{"compound": "La2MnPt9", "space_group": "P4/mmm", "system": "neutral Pt vacancy (site 2 of 4), 24-atom cell, from the pure elements", "method": "TM", "remark": "doubtful: it includes the strain energy of another functional's geometry", "formation energy E_f [eV]": 1.01}
{"compound": "Mo2Ru3Ni", "space_group": "P-6m2", "method": "GGA-PBEsol", "softest optical mode frequency at q = 0 (negative if unstable) [1/cm]": 68.66}
{"compound": "MnCo4Ni4", "space_group": "I4/mmm", "system": "(100) facet, 7.4 Å film", "method": "HSE12", "remark": "doubtful: it includes the strain energy of another functional's geometry", "surface formation energy [J/m2]": 1.95}
{"compound": "rock salt lead selenide", "method": "HSE", "calculated largest E_g near the Fermi energy [eV]": 0.750, "calculated energy gap between occupied and unoccupied states [eV]": 0.750, "measured": "band gap = 0.27 eV (approximate)"}
{"compound": "YbPdPb", "space_group": "P-62m", "method": "r²SCAN", "remark": "doubtful", "a [angstrom]": 7.897}
{"compound": "Hf2Mo3Si4", "space_group": "P2_1/c", "system": "(010) facet, 6.7 Å film", "method": "r2SCAN+SOC", "remark": "doubtful: it includes the strain energy of another functional's geometry", "surface formation energy [J/m2]": 2.38}
{"compound": "Cr2Al", "space_group": "P-3m1", "system": "(10-10) facet, 10.5 Å film", "method": "r²SCAN", "remark": "doubtful", "avg. NN distance r_NN [angstrom]": 2.455, "z_max − z_min of the slab's atomic positions [angstrom]": 9.443, "closest atom–atom distance [angstrom]": 2.411}
{"compound": "Zn4SbPN6", "space_group": "Cm", "method": "HSE", "hole eff. mass (directional harmonic avg.) [m_e]": 0.828, "energy of mixing ΔE_mix (reference states: Zn2PN3 and Zn2SbN3, both in space group Cmc21) [meV atom⁻¹]": 19.84}
{"compound": "Rb2Ag2HfTe4", "space_group": "C222", "method": "TASK", "m_e* [m_e]": 0.61}
{"compound": "ordered TlCl0.6Br0.4", "space_group": "C2/m", "method": "HSE", "calculated band gap E_g [eV]": 3.10}
{"compound": "ZrMoTe4", "space_group": "Cm", "system": "2D sheet, 2 layers", "method": "rVV10", "cleavage energy E_cl [J/m2]": 0.51}
{"compound": "Po2Bi2Se", "space_group": "R-3m", "system": "neutral Se on the Bi site (Se_Bi), 35-atom cell", "method": "r2SCAN+D3(BJ)", "average outward breathing displacement of the defect's nearest neighbours [angstrom]": 0.084, "largest host-atom relaxation distance [angstrom]": 0.134}
{"compound": "NiYb", "system": "slab cut parallel to the (010) plane, about 10 Å thick, with Cu for the outermost Ni", "method": "HISS", "calculated band gap E_g [eV]": 0.00}
{"compound": "Zr3Nb2MoN6", "space_group": "P-6m2", "method": "PET-OMAD-S (machine-learned potential)", "bulk modulus [GPa]": 266}
{"compound": "Ta3WMo2", "space_group": "Cmmm", "method": "v2-sregTM", "near-Fermi-level density of states (DOS, window half-width ≈ 0.2 eV) [states/eV per atom]": 0.743}
{"compound": "Bi2OS2", "space_group": "P4/nmm", "system": "S-site Te (Te_S) (4-fold site), 12.5% Te", "method": "N12-SX", "remark": "doubtful", "calculated largest E_g near the Fermi energy [eV]": 1.162, "calculated energy gap between occupied and unoccupied states [eV]": 1.162, "measured": "undoped Bi2OS2 (tetragonal layered, CeOBiS2 type, P4/nmm): band gap = 0.99 eV (powder, diffuse reflectance)"}
{"compound": "Mn3Fe8Si5", "space_group": "Pm-3m", "system": "Ge substituting for Si (site 3 of 3), 10% Ge", "method": "GGA-PBEsol", "near-Fermi-level density of states (DOS, window half-width ≈ 0.4 eV) [states/eV per atom]": 0.677, "spin polarisation in the vicinity of the Fermi level [%]": 79.16, "total spin magnetic moment of the cell [μ_B]": 18, "largest atomic spin magnetic moment [μ_B]": 2.522}
{"compound": "La2Rh4AlGe3", "space_group": "P-4m2", "system": "neutral Al on the La site (Al_La), 40-atom cell", "method": "r2SCAN+SOC", "near-Fermi-level density of states (DOS, window half-width ≈ 0.4 eV) [states/eV per atom]": 0.531}
{"compound": "BaCdBiF", "space_group": "P4/nmm", "system": "(100) facet, 6.9 Å film", "method": "HSE", "surface formation energy [J/m2]": 0.48}
{"compound": "CsNiC3N3S3", "space_group": "P2_1/c", "system": "neutral vacant C site (Va_C) (site 3 of 3), 44-atom cell", "method": "PBEsol+U", "total spin magnetic moment of the cell [μ_B]": 8, "largest atomic spin magnetic moment [μ_B]": 1.607}
{"compound": "Fr2WBr6", "space_group": "Fm-3m", "system": "(111) facet, 18.5 Å film", "method": "r²SCAN", "work function Φ [eV]": 4.05}
{"compound": "α-PbO2-type germanium dioxide", "system": "Ge-site Pt (Pt_Ge), 1 in 16", "method": "HSE", "ΔE_sub [eV]": 3.67}
{"compound": "Pt2Ag3", "space_group": "R-3m", "method": "HSE12s", "near-Fermi-level density of states (DOS, window half-width ≈ 0.2 eV) [states/eV per atom]": 0.311}
{"compound": "V8Sn", "system": "slab cut parallel to the (101) plane, about 12 Å thick ({310} on the underlying cubic axes), with Pb for the outermost Sn", "method": "GGA-PBEsol", "calculated band gap E_g [eV]": 0.00}